{"formula": "tetragonal MgZn3Te4", "sg": "I-42m", "xc": "strained cells' stresses (r2SCAN)", "P-wave modulus M as provided to AMSET [GPa]": 74}
{"formula": "HfRh2", "sg": "Cmmm", "xc": "r2SCAN", "E_f [eV per atom]": -0.88}
{"formula": "orthorhombic Sc3TiN4", "sg": "Cmmm", "xc": "r2SCAN", "cell volume per atom [A^3/atom]": 10.8}
{"formula": "tetragonal spinel copper chromite", "xc": "HSE06, on the structure from r2SCAN+U", "electronic contribution to the relative permittivity at the HSE06 level": 5.36}
{"formula": "cubic Cd3BeSe4", "sg": "P-43m", "xc": "r2SCAN", "remark": "without LO-TO splitting", "maximum zone-center phonon frequency (no LO-TO splitting) [cm^-1]": 414}
{"formula": "tetragonal LaIr2As2", "sg": "P4/nmm", "xc": "r2SCAN", "E_f [eV per atom]": -0.89}
{"formula": "1T-niobium diselenide", "xc": "r2SCAN+rVV10", "computed band gap [eV]": 0.00, "experimental value": "NbSe2 (trigonal prismatic polymorph): band gap = 0 eV (a metal, no gap)"}
{"formula": "orthorhombic BaMg2S3", "sg": "Immm", "xc": "r2SCAN", "aa component of the lattice thermal conductivity tensor at 300 K (BTE with r2SCAN force constants) [W/m-K]": 3.17, "lattice thermal cond. κ_latt ∥ b (T = 300 K, r2SCAN, Boltzmann eq.) [W/m-K]": 4.21, "κL,c(300 K) from DFT (r2SCAN) + phonon BTE [W/m-K]": 2.70, "Λ50 at 300 K (phonon BTE, r2SCAN) [nm]": 7.5, "κL (avg., isotopically pure, 300 K, r2SCAN-BTE) [W/m-K]": 3.41, "proportion of heat-carrying phonon scattering due to four-phonon interactions in an r2SCAN BTE calculation at 300 K [%]": 10.4}
{"formula": "full-Heusler Co2MnAl", "xc": "r2SCAN", "magnetic moment per atom [μB/atom]": 1.03, "experimental value": "saturation moment per atom = 0.99 μB (polycrystal, 5 K, SQUID magnetometry)"}
{"formula": "TaNi5Zn2", "sg": "P4/mmm", "xc": "r2SCAN", "magnetic moment per atom [μB/atom]": 0.00}
{"formula": "Mg5CdS6", "sg": "C2/m", "xc": "r2SCAN", "shear modulus μ [GPa]": 53, "Young's modulus E [GPa]": 130}
{"formula": "orthorhombic LiSrBi", "sg": "Pnma", "case": "carriers: both", "xc": "HSE06 with spin-orbit coupling where it matters, at 300 K", "m*_DOS,e (HSE06) [m_e]": 0.72, "hole density-of-states effective mass (HSE06) [m_e]": 0.20}
{"formula": "tetragonal Al2BiAs", "sg": "I-42d", "xc": "r2SCAN+rVV10", "density [g cm⁻³]": 5.23, "energy above the lowest-energy combination of other phases [meV per atom]": 44, "atomisation energy per atom [eV per atom]": 3.53}
{"formula": "monoclinic Ba2Cu2ThSe5", "sg": "C2/m", "xc": "r2SCAN+rVV10", "K0 [GPa]": 50}
{"formula": "zinc silicate phase III", "xc": "Boltzmann equation in r2SCAN", "coherence fraction κC/(κP + κC) at 300 K from r2SCAN BTE calculations [%]": 1.89, "max-to-min anisotropy ratio of the phonon thermal conductivity at 300 K from r²SCAN BTE calculations": 1.46, "smallest principal value of the lattice thermal conductivity tensor at 300 K from the Boltzmann transport equation with r²SCAN [W/m-K]": 8.86, "average phonon linewidth-to-frequency ratio at 300 K from the Boltzmann transport equation with r2SCAN [%]": 1.25, "average κL at 300 K (BTE, r2SCAN) [W/m-K]": 11.54, "r2SCAN orientationally averaged lattice thermal conductivity κ_lat for 20 nm grains at 300 K [W/m-K]": 2.83}
{"formula": "titanium silicon carbide MAX phase", "xc": "r2SCAN", "ratio of the second-largest to the largest principal plasma energy": 1, "solar absorptivity of a planar surface [%]": 46, "visible light transmittance of a film 200 nm thick [%]": 0.00, "−ε′/ε″ (555 nm)": 0.00, "optical reflectivity at a wavelength of 555 nm [%]": 51, "reflectance difference between polarizations at 555 nm [points]": 3}
{"formula": "Dy4MgS7", "sg": "C2/m", "xc": "r2SCAN+rVV10", "E_f [eV per atom]": -2.28}
{"formula": "Mg4Nb2O9", "sg": "P-3c1", "xc": "G0W0@r2SCAN (with r2SCAN's spin-orbit coupling added)", "minimum vertical band gap from one-shot GW with spin-orbit coupling [eV]": 6.20, "computed G0W0+SOC direct–fundamental gap difference [eV]": 0.00}
{"formula": "trigonal Mg2Ga2Se5", "sg": "P-3m1", "xc": "r2SCAN+rVV10", "shear modulus μ [GPa]": 23, "Young's modulus E [GPa]": 57}
{"formula": "Pm2Se5", "sg": "Cmcm", "xc": "Meep, on r2SCAN", "wire grid polarizer contrast ratio at 365 nm [dB]": 11.4, "pass-axis transmittance of the wire grid at 365 nm [%]": 75}
{"formula": "monoclinic Cu2CdGeSeS3", "sg": "Cm", "xc": "Boltzmann equation in r2SCAN", "coherence fraction κC/(κP + κC) at 300 K from r2SCAN BTE calculations [%]": 2.53, "κph anisotropy (most conductive over least conductive direction) at T = 300 K in r2SCAN": 1.44, "smallest principal value of the lattice thermal conductivity tensor at 300 K calculated with the r²SCAN functional [W/m-K]": 3.35, "mode-averaged phonon linewidth normalized by frequency at 300 K with the r2SCAN meta-GGA [%]": 2.9, "average κL at 300 K (BTE, r2SCAN) [W/m-K]": 4.21}
{"formula": "tetragonal Ba4In2N", "sg": "I41/amd", "xc": "r2SCAN", "transport spin polarisation Pt (negative for minority spin) [%]": -51, "smallest principal value of the plasma frequency tensor [eV]": 0.71, "largest principal value of the plasma frequency tensor [eV]": 1.89, "resistivity–MFP product [10⁻¹⁶ Ω m²]": 51.8, "ρλ figure of merit along the optimum axis [10⁻¹⁶ Ω m²]": 37.3, "ρλ along the worst axis [10⁻¹⁶ Ω m²]": 231.1}
{"formula": "tetragonal NaAu4In2", "sg": "I4/mmm", "xc": "linear response in r2SCAN", "λ": 0.82}
{"formula": "monoclinic GeSi2S6", "sg": "C2/c", "xc": "Boltzmann equation in r2SCAN+rVV10", "coherence fraction κC/(κP + κC) at 300 K from r2SCAN BTE calculations [%]": 6.05, "max-to-min anisotropy ratio of the phonon thermal conductivity at 300 K from r²SCAN BTE calculations": 1.34, "smallest principal value of the lattice thermal conductivity tensor at 300 K from the Boltzmann transport equation with r²SCAN [W/m-K]": 3.14, "average phonon linewidth-to-frequency ratio at 300 K from the Boltzmann transport equation with r2SCAN [%]": 1.22, "average κL at 300 K (BTE, r2SCAN) [W/m-K]": 3.59}